## Zr3MoPd2Si3 (Amm2, No. 38)
DFT-PBEsol results
remark: doubtful
λe-ph: 0.417
conduction-electron mean free path at 300 K: 3.655 nm

## ZrMo2N (P4/nmm)
DFT-r2SCAN results
volume: 14 Å³ per atom

## zinc-blende ZnSe (F-43m, No. 216)
r2SCAN+D3(BJ) results
static εr: 9
experimental value: static permittivity 9.12 (300 K)

## MnNiF6 (R-3, No. 148)
TASK results
total magnetic moment per atom: 0.6 μB/atom
experimental value: saturation moment per atom 0.569 μB (LiSbF6 type, 4.2 K, magnetization vs 1/H)

## NaSe (Immm)
r2SCAN+D3(BJ) results
average DOS within approximately ±0.2 eV of the Fermi level: 0.324 states/eV per atom
avg. Fermi velocity vF: 6.695 10⁵ m/s

## Mn4Pd3Ni (P4/mmm, No. 123)
MACE-MPA-0 (machine-learned potential) results
bulk modulus: 152 GPa

## Mg6LaTi (P4/mmm, No. 123)
HISS results
remark: not the ground state
total magnetic moment per atom: 0.2 μB/atom

## Na3TaSe2Po2 (Fmm2, No. 42)
DFT-PBEsol results
bulk modulus: 19 GPa

## AgCuIn4 (P4/mmm, No. 123)
DFT-HSE06 results
calculated electronic band gap: 0.0 eV

## Be4Zn3CdSe8 (P1, No. 1)
MACE-MPA-0 (machine-learned potential) results
Hill-averaged shear modulus GH: 31.64 GPa
VRH Young's modulus: 81.62 GPa
maximum zone-centre phonon frequency ω_max of the modelled cell: 499.3 cm⁻¹
mixing energy relative to BeZnSe2 and BeCdSe2 in the Pna21 structure: 5.003 meV per atom
isotropic Poisson ratio (VRH): 0.290
isotropic aggregate VP: 4.717 km s⁻¹

## LiTiRuBi (F-43m, No. 216)
DFT-r2SCAN results
electron effective mass: 0.44 m0

## CaSc2Te3 (P-3m1, No. 164)
DFT-PBEsol results
bulk modulus: 58 GPa